First-principles data

DFT-PBEsol predicts that β-MoMgO4 has an absorption edge at α = 10 μm⁻¹ of 4.040 eV, a spectral reflectance at 589 nm of 14.05 %, a real refractive index (589 nm) of 2.199, an Im(ñ) at 589 nm of 0.000 and a real refractive index (193 nm) of 2.196. When it is measured, the refractive index is 1.83 (powder, at 589 nm, middle principal value, grain immersion in white light).

DFT-PBEsol predicts that the (10-10) face of SnIn6Ba2 [P-3m1] (film thickness 11.7 Å) has a work function φ of 3.06 eV.

DFT-HSE06 gives the (11-20) face of AgYSe2 [P-3m1] (film thickness 4.0 Å) a conduction band minimum below the vacuum level of 3.58 eV.

DFT-r2SCAN predicts that Ir3PdCa6Sr4 [P1] has a density of 5.008 g/cm³, an average nearest-neighbour interatomic distance of 2.957 Å, a lattice parameter along the a axis of 6.507 Å, a b-axis length of 8.519 Å, a lattice parameter c of 8.767 Å and an average bond length from Ir to its 9 closest atoms of 3.180 Å.

HISS+SOC predicts that the (110) face of MoW2Ta [F-43m] (film thickness 6.7 Å) (remark: doubtful: it includes the strain energy of another functional's geometry) has an E_surf of 3.81 J/m2.

r2SCAN+rVV10 gives ZnKP [P6_3/mmc] an atomic volume of 23.7 A^3/atom. As measured, it has a volume of 24.48 Å³/atom (diffraction).

DFT-r2SCAN gives Li2CuSbS4 [Pc] (remark: doubtful: it includes the strain energy of another functional's geometry) a mixing energy relative to Cu3SbS4 and Li3SbS4 in the Pmn21 structure of 1.379 meV/atom.

r2SCAN+SOC predicts that a neutral Ta-on-Zr antisite in a sheet of Zr2TaSe6 (36-atom cell, from the pure elements) (remark: doubtful: it includes the strain energy of another functional's geometry) has an energy of formation of 2.06 eV.

DFT-PBEsol gives a (100) slab of GaAg2BaGe (ca. 9 Å thick, in the ordered crystal's own setting, outermost Ag sites occupied by Zn) (remark: doubtful) a DOS near E_F (about ±0.2 eV) of 0.548 states/eV per atom.

DFT-PBEsol gives the (100) surface of MnCo5Zn2 [I4/mmm] (10.0 Å film) an average nearest-neighbour interatomic distance of 2.369 Å, a vertical distance between the film's topmost and bottommost nuclei of 8.344 Å and a min. internuclear distance of 2.295 Å.

r2SCAN+D3(BJ)+SOC predicts that the (100) surface of Cs2AgAuCl6 [I4/mmm] (14.4 Å film) has an E_surf of 0.26 J/m2.

HISS gives a Va_Cu^{0} center in MgH6Cu3O6Cl2 [P-3m1] (supercell of 36 atoms) a computed E_LUMO − E_HOMO of 0.910 eV, a total magnetization of the cell of 3 μB and a largest atomic spin magnetic moment of 0.798 μB.

LDA+U predicts that CrNaCs2F6 [Fm-3m] has a net magnetization of 0.30 μB per atom.

PBEsol+SOC predicts that the (110) surface of DyAg2In [Fm-3m] (4.9 Å film) (remark: doubtful) has a DOS near E_F (about ±0.2 eV) of 1.857 states/eV per atom.

DFT-PBEsol predicts that a Ti_Zr center in CoZr2 [I4/mcm] (substituted fraction x = 1/16) has a ΔE_sub of 0.14 eV.

DFT-r2SCAN gives a Mo_Al^{0} center (next to 9 Al and 3 Mo) in Al10CuMo [P-1] (supercell of 36 atoms) a DOS near E_F (about ±0.4 eV) of 0.481 states/eV per atom.